* Al8NP7 (space group P-4m2), P = 1.5 GPa: DFT-r2SCAN unit-cell edge length a 7.511 Å, unit cell dimension c 5.268 Å, density ρ 2.496 g/cc, average distance from each atom to its closest neighbor 2.215 Å, shortest Al nearest-neighbour distance 1.979 Å, maximum distance from Al to its first-shell neighbors 2.370 Å
* GaAl3N3P (space group Amm2): DFT-PBEsol E_f -0.85 eV atom⁻¹
* Cu2GaAl2 (space group P-3m1): SevenNet-l3i5 (machine-learned potential) softest optical mode frequency at q = 0 (negative if unstable) 90.85 cm⁻¹
* ScAl2N3 (space group P-6m2), under uniaxial strain of -0.75% in the [1-100] direction: DFT-HSE06 mean transverse strain ε_trans 0.268 %
* Cs3KI4 (space group Cmmm): DFT-HSE06 average volume per atom 56.3 A^3/atom
* Si5CGe4 (space group I-4m2): DFT-r2SCAN unit-cell edge length a 3.747 Å, unit cell dimension c 26.69 Å, density ρ 3.927 g/cc, average distance from each atom to its closest neighbor 2.280 Å, shortest C nearest-neighbour distance 2.111 Å, maximum distance from C to its first-shell neighbors 2.111 Å
* V4RhAu3 (space group I4/mmm), at the lattice parameters of Ta4RhAu3: WC electronic density of states near the Fermi level (within about 0.2 eV) 1.129 states/eV per atom, maximum site-projected spin moment 0.000 μ_B
* ZrGa2Al3 (space group P-4m2): DFT-r2SCAN density ρ 4.789 g/cc, average distance from each atom to its closest neighbor 2.629 Å, unit-cell edge length a 4.029 Å, unit cell dimension c 6.655 Å, average nearest-neighbor distance at the 12-coordinate Zr site 2.875 Å
* BaHOBr (space group P63mc): HISS+SOC calculated energy gap 6.25 eV
* ScCo2Al (space group Fm-3m): DFT-r2SCAN average volume per atom 13.0 A^3/atom
* In3Al2P2Sb3 (space group R3m): SevenNet-0+D3(BJ) (machine-learned potential) softest optical mode frequency at q = 0 (negative if unstable) 17.04 cm⁻¹
* NbAgNi4 (space group F-43m): RPA@PBEsol (remark: doubtful: it includes the strain energy of another functional's geometry) E_f -0.11 eV atom⁻¹
* BeZn3Te4 (space group I-42m), +2% biaxial (001) strain at constant perpendicular cell length: DFT-r2SCAN E_strain 7.547 meV atom⁻¹, direction-averaged in-plane stress σip (positive for tension) 2.142 GPa
* BaCu2 (space group Fd-3m): PET-OMAD-S (machine-learned potential) softest optical mode frequency at q = 0 (negative if unstable) -56.27 cm⁻¹
* Ca2ZrPbO6 (space group R3): DFT-r2SCAN (remark: doubtful) hole effective mass (harmonic mean over directions) 2.376 m₀
* InGa4PAs4 (space group R3m): DFT-PBEsol (remark: without LO-TO splitting) highest phonon wavenumber at q = 0 (without LO–TO splitting) 353 cm⁻¹
* IrRuCuAl (space group F-43m): HSEsol electronic density of states near the Fermi level (within about 0.2 eV) 0.903 states/eV per atom, average band velocity magnitude at EF 4.282 10⁵ m/s
* La2Au4Zn3Cd (space group C222): DFT (LDA) (remark: doubtful: it includes the strain energy of another functional's geometry) mixing enthalpy with respect to I4/mmm LaAu2Zn2 and I4/mmm LaAu2Cd2 8.403 meV atom⁻¹
* NbTaW2Si2 (space group Fmm2): r2SCAN+SOC electronic density of states near the Fermi level (within about 0.2 eV) 0.693 states/eV per atom
* SbNO (space group Cc): DFT-r2SCAN cell parameter along the b axis 7.840 Å, unit cell dimension c 5.292 Å, density ρ 4.150 g/cc, average distance from each atom to its closest neighbor 1.931 Å, mean separation ⟨d⟩ between antimony and its 4 closest neighbors 1.934 Å
* Sr2AgO4 (space group I4/mmm): DFT-HSE06 calculated energy gap 0.00 eV
* InTeS (space group Cmcm), P = 4.5 GPa: HISS average volume per atom 24.2 A^3/atom
* Cu3Au-type TiIr3: vdW-DF2 average volume per atom 15.7 A^3/atom; vs measured: volume 14.21 Å³/atom (diffraction)
* Li3HF2 (space group Immm): RS-DDH calculated energy gap 9.46 eV
* CuAl2 (space group Cmmm): DFT-HSE06 calculated energy gap 0.00 eV; vs measured: CuAl2 (CuAl2 type, I4/mcm): band gap 0 eV (a metal, no gap)
* Pd4Mo (space group R-3m), at the lattice parameters of Ta4Mo: DFT-r2SCAN ρ0λ along c 24.59 10⁻¹⁶ Ω m²
* Al3As2Sb (space group Imm2): DFT-PBEsol polycrystalline transverse sound velocity 2.999 km/s, Debye temperature (elastic) 340.7 K
* 3R-WS2 (space group R3m), +2.4% biaxial (0001) strain at constant perpendicular cell length: rev-vdW-DF2 calculated energy gap 0.74 eV; vs measured: unstrained WS2 (3R, R3m): optical gap 2.07 eV
* Li2GeSe2Te (space group Imm2), +1.5% biaxial strain in the (001) plane: AM05 E_strain 1.298 meV atom⁻¹, direction-averaged in-plane stress σip (positive for tension) 0.570 GPa
* Li2ReBr5Cl (space group P1): rVV10 (remark: not the ground state) net spin moment 0.33 μ_B/atom
* Cd2Sn3O8 (space group C2/m): DFT-HSE06 average volume per atom 13.6 A^3/atom
* B19 WIr, -2.25% biaxial strain parallel to (010): DFT-HSE06 softest optical mode frequency at q = 0 (negative if unstable) 82.03 cm⁻¹